Computed values

Q: What does PET-OMAD-S (machine-learned potential) give for AgInSn in F-43m?
A: The formation energy is 0.12 eV per atom.

Q: What does PBE give for ZrCuAl4 in Cmme?
A: The density of states within about 0.4 eV of the Fermi level is 0.548 states/eV per atom.

Task: estimate the WC result for Be3ZnSe4 in P3m1.
Answer: formation energy -0.68 eV per atom

Q: What does LDA give for rocksalt AlN?
A: The volume is 8.0 Å³ per atom.
As measured, AlN (P63mc) has a volume of 10.43 Å³/atom (diffraction).